First-principles data

r2SCAN on r2SCAN+rVV10 geometries gives a C atom (bonded to H, O and C, and to 2 Ru of the surface) of intact adsorbed butanal on bare (0001)-oriented ruthenium surface (surface coverage 0.99 nm⁻²) a Q_Bader of C (ground state) of 0.39 e, a C Bader charge (core-hole state, incl. hole charge) of -0.49 e and a screening electrons gained by the adsorbate with the core hole (Bader count, which overstates charge transfer) of 0.89.
RPBE//r2SCAN+rVV10 predicts that the etch step (*O)3Sn(OH) + HF(g) → (*O)3SnF + H2O(g) (HF replacing OH; Sn in place of the reacting Si atom) on SiO₂(101) surface in the α-cristobalite phase with a silanol number of 4.9 OH/nm² (single silanols) (in-plane cell area of 1.63 nm²) (remark: r2SCAN+rVV10 missed its lab check on barriers; a higher saddle may lie on the way; the saddle covers only a later part of the step; the saddle covers only part of the step) has a ΔE‡_rev (adsorbed products → TS) of 0.22 eV.
DFT (r2SCAN) gives an In atom (neighbours O at 2.06, 2.10, 2.14, 2.24, 2.51 and 2.54 Å; nearest metal Zn at 3.13 Å; 4.77 Å from the defect) at an O vacancy (charge +1; the missing O was bonded to 2 Ga and 1 Zn; nearest metals Zn at 1.8 Å, Ga at 1.8 Å, Ga at 2.8 Å, Ga at 3.7 Å and In at 3.9 Å) in amorphous InGaZnO₄ with a low mass density of 5.24 g cm⁻³ (remark: not checked against measurements; a learned potential made the glass; this method's Ga and In couplings were 30 to 70% too small in two measured radicals; the isotropic part lacks core polarization; this form is never the stable one in HSE06) an isotropic hyperfine interaction with the indium-115 nucleus of 87.6 MHz, a principal value of A(¹¹⁵In) with the smallest magnitude of 85.2 MHz, a middle eigenvalue of the In-115 hyperfine matrix (ordered by magnitude) of 85.7 MHz and a largest-magnitude principal value of the ¹¹⁵In hyperfine tensor of 92.0 MHz.
DFT (PBEsol) gives the (120) twin boundary in monoclinic HfO2 (remark: from thin grains and few k-points, so it can be tenths of an eV off; a lower structure may exist) a highest occupied level relative to the bulk valence band maximum of -0.08 eV and a lowest unoccupied state energy referenced to the bulk conduction-band minimum of -0.01 eV.
DFT (r2SCAN) gives substitutional O on the As site at the Ga-core 30° Shockley partial in GaAs (F4̄3m) (Burgers vector 1/6⟨112⟩, line along ⟨110⟩, glide plane (111), core structure: glide set, with its core atoms paired along the line, one defect per 16.0 Å of line) (remark: this method missed its lab check in Si) a binding energy to the dislocation in charge state 0 (positive = attractive) of 0.86 eV.
HSE06 on r2SCAN geometries gives a Ga atom (bonded to 5 O; to 4 O without the defect; 3.33 Å from the defect) at an O vacancy holding two H (charge 0; as two H on metals; the missing O was bonded to 1 Ga and 3 Zn; nearest metals Ga at 1.8 Å, Zn at 2.0 Å, Zn at 2.2 Å, Zn at 2.2 Å and Ga at 3.0 Å) in a-In–Ga–Zn–O with cation ratio In:Ga:Zn = 1:3:2 (remark: such values missed their lab check; a learned potential made the glass) a ⁷¹Ga quadrupolar coupling constant C_Q of 6.0 MHz.
Experimentally, TiS (P-6m2) has a = 3.287, c = 3.21 Å (powder). DFT (PBEsol) gives TiS (P6̄m2) a unit-cell edge length a of 3.221 angstrom and a unit-cell edge length c of 3.185 angstrom.
harmonic transition-state theory on RPBE//rev-vdW-DF2 gives the reaction NH3* + Br* → NH2* + HBr* on Si-terminated hexagonal MoSi2(10-11) a log10 of the reverse rate coefficient in s⁻¹ per surface site at 300 °C, for unit coverages of the reacting species of 7.1.
r2SCAN+rVV10 predicts that hydroxylated β-Ga2O3(010), with 5.8 terminal OH and 5.8 bridging OH per nm², after adsorbing 4.4 HF per nm² (1.37 nm² cell) has a ⟨q_Bader⟩, added H, CN_O = 1 of 0.62 e and a mean H-O bond distance for added H coordinated to 1 O of 1.003 angstrom.
DFT (r2SCAN) gives an In atom (with a share of the trapped electrons; neighbours O at 2.15, 2.19, 2.41, 2.41 and 2.47 Å; nearest metal In at 2.86 Å; 1.87 Å from the defect) at an O vacancy (charge 0; the missing O was bonded to 3 In and 1 Ga; nearest metals In at 1.5 Å, In at 1.9 Å, Ga at 2.4 Å, In at 2.8 Å and Zn at 3.2 Å) in a-In–Ga–Zn–O with cation ratio In:Ga:Zn = 2:1:1 (remark: not checked against measurements; a learned potential made the glass; includes a lasting rearrangement of the glass; with the core hole its sign may differ) an initial-state indium 1s core-electron binding energy minus its mean value in the film without defects of 0.61 eV and an initial-state contribution to the In 1s binding energy shift, referenced to the same atom with no defect present of 0.47 eV.
RPBE ΔSCF on r2SCAN+rVV10 geometries predicts that a Cl atom (bonded to Si of the surface) of reacted SiCl4 (split into Cl3Si (on Ni and Si) and Cl (on Si)) on clean NiSi(010) surface (indexed in Pnma with b as the shortest axis) (surface coverage 0.89 nm⁻²) (remark: not checked against measurements; the thin slab distorts; the surface is metastable, as it has a lower form; other products may be lower) has a chemical shift of the chlorine 2p3/2 binding energy relative to chlorine bonded to silicon in SiCl₄ vapour, corrected by adding the work function of the adsorbate-free surface of -3.47 eV.
RPBE on rescaled r2SCAN geometries gives He bound to a monovacancy in W (Im3̄m) (remark: not checked against measurements) a log₁₀ c_v for 50% He trapping at 100 °C (c_v in vacancies per host atom) of -63.8, a log₁₀ c_v for 50% He trapping at 400 °C (c_v in vacancies per host atom) of -35.0 and a log₁₀ c_v for 50% He trapping at 800 °C (c_v in vacancies per host atom) of -21.7.
LC-ωPBE-D3(BJ)/SMD//B3LYP-D4 gives aqueous-phase rupture of the Si–O linkage by the OH⁻ ion in a silylated oxide or low-permittivity film modeled as the cluster Si(CH₃)₃-OSi(OH)₃ (with 3 extra explicit water molecules and 1 M etchant, via an associative route) (remark: this method missed its lab check; the change with temperature is unreliable) a lg(k/s⁻¹) per bond from Eyring theory at 80 °C and c(etchant) = 1 mol/L of -0.6.
DFT (r2SCAN) gives ZnO:Y (P63mc, [Y] = 1.2×10²¹ cm⁻³, 2.78% of Zn sites) (neutral dopants in a periodic supercell, undoped r2SCAN lattice parameters, without SOC) (remark: the same calculation in HSE06 missed its lab check) a Moss–Burstein shift from rigid-band filling of the pure host to the same electron concentration of 1.353 eV, an optical effective mass for the same electron doping modeled by a rigid Fermi-level shift in the undoped host of 0.470 mₑ and an unscreened intraband plasma energy ħω_p of the dopant-free host with the Fermi level rigidly shifted to the same electron density of 1.86 eV.
transition-state theory on optB88-vdW//r2SCAN+rVV10 gives the reaction [C5H7O2]* + HfCl4 → Cl* + [C5H7O2]HfCl3* at a full inhibitor layer of acetylacetone (enol) (bound by Hacac + OH* → C5H7O2* + H2O; 2.0 per nm²) on a-TiO₂ (4.1 OH/nm²) (1.46 nm² supercell, gas pressure 10 Pa) (remark: not checked against measurements; a higher saddle may lie on the way; one patch of a glass that a learned potential made; the product can fall back, so it assumes a further step that takes 1 s; with estimated vibrations) a log10 of the net rate per site in s⁻¹ at 150 °C, for this reaction in the absence of competing ones of -10.0, a log10 of the net rate per site in s⁻¹ at 250 °C, for this reaction in the absence of competing ones of -8.1 and a log10 of the net rate per site in s⁻¹ at 350 °C, for this reaction in the absence of competing ones of -6.8.
r2SCAN+rVV10 predicts that H₂S adsorbed on the clean RuAl(110) surface (non-dissociative adsorption, θ = 1.00 nm⁻²) (remark: this method missed its lab check; at best metastable, as a reacted form is lower in r2SCAN+rVV10) has a binding energy to the surface (negative if bound) of -1.31 eV.
r2SCAN+rVV10 predicts that atomic H adsorbed on fluorinated rutile SnO2(110), with 4.7 terminal F and 4.7 bridging F per nm² (coverage of 0.78 nm⁻²) (remark: a self-trapped state could be lower; the gap nearly closes, so it's sensitive to the cell and method) has a shortest H-F bond length between adsorbate and surface of 1.15 angstrom.
r2SCAN+rVV10 gives Zn/Ti co-substituted wurtzite AlN with cation-site fractions of 8.33% Zn and 8.33% Ti ((0001) thin film under -2% biaxial strain, one quasirandom Al₄₀Zn₄Ti₄N₄₈ supercell, monodomain state) (remark: this method missed its lab check) an effective piezoelectric coefficient d33,f of a clamped film along the film normal of 3.33 pm/V.
ωB97X-D3(BJ) predicts that gaseous AuMe(CNMe) (name: methyl(methyl isocyanide)gold) has a vibrational zero-point energy of 2.277 eV.
RPBE//rev-vdW-DF2 gives cyclo[CH(SiCl)CHCHCHCH] adsorbed on Sc/Si-terminated ScSi(010) (axes c < a < b) (remark: the same calculation in rev-vdW-DF2 missed its lab check; the program warned about an electronic state; some starts fell apart, so it may be short-lived) a formation energy referenced to gas-phase HCl, SiH₄, CH₄ and H₂ of 6.59 eV.
ωB97M-V//ωB97X-D3(BJ) gives the SnOBr⁺ (rearranged) + Br dissociation channel of gas-phase SnOBr₂⁺ (remark: not checked against measurements) a ΔE_diss(0 K) of 0.99 eV.
hybrid DFT (HSE06) predicts that V(O) in cubic Y₂O₃ (charge -1, spin 1/2, about C1 symmetry, nucleus: O with 4 Y at 2.24 to 2.30 Å, 4.32 Å from the atom with the most spin) has an isotropic part of the ¹⁷O hyperfine tensor of -9.61 MHz, an anisotropic ¹⁷O hyperfine coupling constant b (A∥ = a + 2b) of -1.79 MHz, an electric quadrupole interaction constant eQV_zz/h of O-17 of -0.83 MHz, a η of 0.70, a spin density integrated over the atom's Voronoi cell of 0.036 electrons and a local s-channel spin population (PAW-sphere projection) of 0.001 electrons.
HSE06 on r2SCAN geometries gives an extra Ga atom in amorphous SiOₓ with x = 1.5 (charge +1, Fermi level at mid-gap, mean over cells' lowest sites) (remark: not checked against measurements; the glass is a bond-switching model) a solution energy relative to a free gallium atom of -0.98 eV.
rev-vdW-DF2 predicts that Br-precovered (8.8 atoms/nm²), Si-terminated C54-TiSi₂(111) with adsorbed SiH₂Cl (A = 1.36 nm²) (remark: the surface itself rearranges; the layer has a lower arrangement that the search missed; the search may have missed a lower arrangement of the layer; may include a further rebuilding of the surface; the layer is metastable) has a net charge of the adsorbed species by Bader analysis of 0.12 e, an adsorption-induced work function change of 0.06 eV and a highest-frequency harmonic mode of the adsorbate of 2189 1/cm.